Within PBEsol, CaCu₂S₂ [I4/mmm] is found to have a G_VRH of 15.97 GPa, a Hill-averaged Young's modulus of 45.10 GPa, an elastic constant C11 of 160.0 GPa, an elastic constant C12 of 38.56 GPa and an elastic constant C13 of 54.65 GPa.

O₃PbRb₂ [Cmc2₁] (-2% biaxial strain in the (001) plane) was studied in HSE06@PBE, where its calculated lowest direct bandgap equals 2.758 eV.

Within r2SCAN+D3(BJ), AgGaSSe [P-6m2] is found to have an average volume per atom of 24.3 Å3/atom.

ordered Al₀.₂₅In₀.₇₅P [P4̄3m] was studied in HSEsol, where its calculated lowest direct bandgap equals 1.810 eV. When Al0.25In0.75P (alloy, P63mc) is measured, the band gap is 2.05 eV (nanostructure, 300 K, cathodoluminescence).